Within SevenNet-l3i5 (machine-learned potential), rock-salt yttrium arsenide (Fm3̄m) is found to have a cell volume per atom of 25 A^3/atom. In the lab, YAs (Fm-3m) shows a volume of 24.21 Å³/atom (diffraction). Hf₃MoW₂C₃N₃ (P31m) was studied in MACE-MPA-0 (machine-learned potential), where its cell volume per atom equals 11 A^3/atom.